Simulation summary

Formula; Space group; Case; experiment; Functional; Remark; Result
ordered Hf0.5Ti0.5O2; Pmmm, orthorhombic; +1.5% uniaxial strain along [010], other dimensions held; -; r2SCAN; doubtful; mean electron mass 1.06 electron masses
NiAsSe; Immm, orthorhombic; -; -; vdW-DF-C09; -; density of states within about 0.2 eV of the Fermi level 0.438 states/eV per atom
ordered Hf0.5Zr0.5N; Pmmn, orthorhombic; +1% biaxial strain in the (001) plane; -; r2SCAN; -; "lattice constant a 3.192 Å; lattice constant b 5.503 Å; lattice constant c 5.450 Å; density 10.33 g/cm³; mean distance to the nearest neighbour 2.260 Å; shortest distance from Hf to its first shell of neighbours 2.246 Å"
Mo2Co; I4/mcm, tetragonal; -; -; PBEsol; -; "density of states within about 0.2 eV of the Fermi level 1.057 states/eV per atom; Drude plasma energy (mean over directions) 4.212 eV; Drude plasma energy (along c) 4.622 eV; resistivity times mean free path, ρλ (mean over directions) 8.279 10⁻¹⁶ Ω m²; resistivity times mean free path, ρλ (in the basal plane) 9.377 10⁻¹⁶ Ω m²; resistivity times mean free path, ρλ (along c) 6.707 10⁻¹⁶ Ω m²"
ordered ZnS0.6Se0.4; R3m, rhombohedral; -; -; r2SCAN+D3(BJ)-ATM; -; mean electron mass 0.17 electron masses
Nb2Ge; P-3m1, trigonal; -; -; PBEsol; without LO-TO splitting; top optical phonon 280 cm⁻¹
kyawthuite (BiSbO4); C2/c; -1% biaxial strain in the (001) plane; unstrained BiSbO4 (C2/c): static permittivity = 19.3 (powder, microwave dielectric measurement); PBEsol; -; static permittivity 21.5
GaAl4As5; R3m; -; -; HSE06; -; calculated smallest direct gap 2.154 eV